Li2MnNb2O7 (space group I4/mmm) | PBE+U | unit cell dimension a: 3.968 Å | length of lattice vector c: 18.37 Å
PbTiSb2 (space group R3m), -3.6% strain along [0001], no Poisson relaxation | vdW-DF-cx | strain energy: 5.553 meV per atom | uniaxial stress (tension positive): -1.309 GPa
Au2InSnSb2 (space group R3m), uniaxial strain ε = -1.5% along [0001] | DFT-PBE | unit cell dimension a: 4.943 Å | length of lattice vector c: 22.32 Å | density: 9.188 g/cm3 | mean nearest-neighbour distance: 2.866 Å | shortest bond length from Sn to its first coordination sphere: 2.848 Å | first-shell Sn bond distance (max.): 3.463 Å
InS (indium monosulfide), sheet | DFT-HSE06 | ionization potential (IP): 7.0 eV
MgTl2C2 (space group P-3m1) | DFT-PBE (remark: doubtful) | length of lattice vector c: 7.341 Å
L10 FeNi | PBE+rVV10L | mean atomic volume: 11 Å^3/atom; vs lab value: volume = 11.49 Å³/atom (diffraction)
Ti2TaMo3 (space group Cmmm), (001)-plane biaxial strain: +2%, cell clamped out of plane | DFT-PBEsol | mean nearest-neighbour distance: 2.686 Å | shortest bond length from Mo to its first coordination sphere: 2.660 Å | first-shell Mo bond distance (max.): 3.240 Å
ordered Hf0.6Zr0.4N (space group R-3m) | DFT-r2SCAN (remark: doubtful: it includes the strain energy of another functional's geometry) | formation energy from the elements: -1.9 eV/atom